According to r²SCAN, InV4Cu3O12 (Im-3) has a net magnetic moment μ of 0.1 μB per atom.

According to r²SCAN, Sn3SeTe2 (I4/mmm) has a length of lattice vector a of 4.431 angstrom, a c of 18.75 angstrom, a volumetric mass density of 6.230 g cm⁻³, an average nearest-neighbor distance of 3.067 angstrom, a shortest center-to-vertex distance in the Sn coordination polyhedron of 2.999 angstrom and a distance from Sn to its farthest first-shell neighbor of 3.221 angstrom.

According to PBEsol+U, CuMnO2 (P-1) (+1% [100] uniaxial strain, lateral dimensions fixed) has a maximum spin magnetic moment on a single atom of 3.818 μ_B. Experiment gives unstrained CuMnO2 (triclinic, magnetically ordered, P-1) an ordered moment of 3.05 μB (powder, for Mn, earlier neutron diffraction).

According to r²SCAN+D3(BJ), CP2OSe2 (P2_12_12_1) (remark: doubtful: two programs disagree under rev-vdW-DF2) has a length of lattice vector a of 4.161 angstrom and a length of lattice vector b of 9.392 angstrom.

At the r²SCAN+SOC level, TaCo (Pm-3m) ((001) biaxial strain, ε∥ = -3%, ε⊥ = 0) (remark: not the ground state) shows a density of states within about 0.2 eV of the Fermi energy of 0.337 states/eV per atom, a maximum spin magnetic moment on a single atom of 1.581 μ_B and a maximum magnitude of the site-projected orbital moment of 0.085 μ_B.

At the r²SCAN level, Y3AlTe6 (R-3) shows a mean atomic volume of 33 Å³ per atom.

According to GGA-PBEsol, CaMg6Pr (P-6m2) (remark: doubtful) has a density of states within about 0.2 eV of the Fermi energy of 2.047 states/eV per atom.

At the HSE level, Hg2Cd4S3Se3 (P3m1) (constrained to the Hg2Zn4S3Se3 lattice) shows a calculated band gap Eg of 1.2 eV.

At the r²SCAN level, LaLu2Co2B2O3 (I4/mmm) shows a mean atomic volume of 12 Å³ per atom.

According to r²SCAN, orthorhombic lanthanum lutetium oxide (-1.2% (100) biaxial strain) has a mean atomic volume of 14 Å³ per atom.

According to HSE, HgCr2O4 (I41/amd) has a net magnetic moment μ of 0.0 μB per atom.

According to WC, LiNbCoAl (F-43m) (uniaxially strained by -2.4% along [110]) has a calculated minimum direct energy gap of 0.762 eV.

According to MACE-MPA-0 (machine-learned potential), UFe2P2 (P4/nmm) (+1.5% (001) biaxial strain) has a mean atomic volume of 14 Å³ per atom.

At the PBEsol+DMFT level, NbTaGe (P4/nmm) shows a largest screened d-shell local moment in the paramagnetic phase of 0.078 μ_B, a max. instantaneous d moment of 1.736 μ_B and a mass enhancement m*/m of 1.078.

At the r²SCAN+D3(BJ) level, C28H16N2 (C2/c) (external pressure of 3 GPa) shows a mean atomic volume of 9 Å³ per atom. When C28H16N2 (C2/c) at ambient pressure is measured, the volume is 10.38 Å³/atom (190 K, diffraction).

According to r²SCAN, Cd2Zn2STe3 (R3m) (constrained to the Mg2Zn2STe3 lattice) has an isotropic shear modulus μ (Hill approximation) of 17.35 GPa, a Young's modulus E in the Hill approximation of 46.93 GPa, a stiffness matrix element C11 of 75.43 GPa, a stiffness matrix element C12 of 39.34 GPa and a stiffness matrix element C13 of 38.04 GPa.

According to GGA-PBEsol, AuAlSe2 (R-3m) has a stiffness matrix element C13 of 44.13 GPa, a stiffness matrix element C33 of 281.6 GPa, a stiffness matrix element C44 of 7.09 GPa and an isotropic Poisson ratio (VRH) of 0.362.

According to GGA-PBEsol, SrSnO3 (Imma) (+1% biaxial strain in the (100) plane) has an E_onset (α = 10 μm⁻¹) of 3.034 eV, an optical reflectance for 589 nm light of 16.31 %, a n(589 nm) of 2.355, a k (589 nm) of 0.027, a n(193 nm) of 2.389 and a k (193 nm) of 0.751.

At the GGA-PBEsol level, NaRhAs (P213) (on the lattice of SrRhAs) shows a density of states within about 0.4 eV of the Fermi energy of 0.600 states/eV per atom.

According to r²SCAN, RhSnS (P2_1/c) has a length of lattice vector a of 6.236 angstrom, a length of lattice vector b of 6.210 angstrom, a c of 6.265 angstrom, a volumetric mass density of 7.484 g cm⁻³, an average nearest-neighbor distance of 2.432 angstrom and a β (conventional cell) of 111.9 deg.

At the GGA-PBEsol level, AuSnSb (P4_222) (remark: doubtful) shows a total energy with respect to the F-43m-ordered phase of 16.33 meV per atom.

According to GGA-PBEsol, In4Al3NAs6 (R3m) (+3% biaxial strain in the (0001) plane) has a mean atomic volume of 25 Å³ per atom.

At the HSE level, Hf4Si2CN (P-3m1) shows an E_form of -1.0 eV/atom.

According to GGA-PBEsol, HfMoSi (P-62m) has an E_form of -0.7 eV/atom.